Benchmark for C10H4N2S4 (P21/c)

Volume: lab: 14.19 Å³/atom (223 K, diffraction) | calculated: r2SCAN+rVV10 13.47 Å³/atom